First-principles data

Within r2SCAN+rVV10, Mn on the Ni site (Mn_Ni) (next to 12 Ni) in FeNi3 (P4/mmm, no. 123) (1 in 24) (remark: doubtful: it includes the strain energy of another functional's geometry) is found to have a substitution energy of -0.79 eV.
P on the S site (P_S) in LuLiS2 (R-3m, no. 166) (1 in 14) was studied in PBEsol+D3 (remark: doubtful: it includes the strain energy of another functional's geometry), where its substitution energy equals 3.48 eV.
Experiment gives ZnTe (F-43m) a surface energy of 0.56 J/m² ((110) face, fracture energy, fracture experiments). Within PET-OMAD-S (machine-learned potential), ZnTe(010) surface (Pmmn, no. 59) (13.2 Å film) is found to have a surface energy of 0.16 J/m2.
Br on the N site (Br_N) (site 2 of 2) in alpha-Mg3N2 (1 in 16) was studied in r2SCAN (remark: doubtful: the moment doesn't fit the electron count, so bands are partly filled on this k-mesh), where its net spin moment of the cell equals 0.889 μB and its largest spin moment on one atom equals 0.014 μB.
As measured, undoped MgSiO3 (enstatite, Pbca) has a band gap of 8.8 eV (300 K, normal-incidence specular reflectance). Sb on the Si site (Sb_Si) in high-pressure clinoenstatite (MgSiO3) (C2/c, no. 15) (25% Sb) was studied in MS2, where its theoretical widest gap near the Fermi level equals 2.221 eV and its theoretical gap between filled and empty levels equals 0.286 eV.
FeZr2Si2(100) surface (P4/mbm, no. 127) (12.3 Å film) was studied in BEEF-vdW, where its work function equals 3.93 eV.
Ge2SbSe3 (P21/m, no. 11) was studied in rVV10 (remark: without LO-TO splitting), where its highest zone-center phonon frequency equals 238 cm-1.
Within HSE06, Cd on the Fe site (Cd_Fe) in cubic FeBaO3 (1 in 7) (remark: doubtful: the result may have an error that comes from the set-up or the analysis) is found to have a largest spin moment on one atom of 3.287 μB.
A neutral La interstitial (La_i) in Sn3Pd2IrLa3 (P-62m, no. 189) (27-atom cell) was studied in PBEsol, where its density of states within about 0.4 eV of the Fermi level equals 0.495 states/eV per atom.
TaYN2(11-20) surface (P63/mmc, no. 194) (6.3 Å film) was studied in PBEsol, where its surface energy equals 2.53 J/m2.
When bulk In2AuCa (Cmcm) is measured, the band gap is 0 eV (metallic, no gap). In2AuCa(010) surface (Cmcm, no. 63) (10.8 Å film) was studied in HISS+SOC, where its theoretical band gap equals 0.00 eV.
Within PET-OMAD-S (machine-learned potential), AgPdPtB(11-20) surface (R3m, no. 160) (7.7 Å film) is found to have a surface energy of 1.54 J/m2.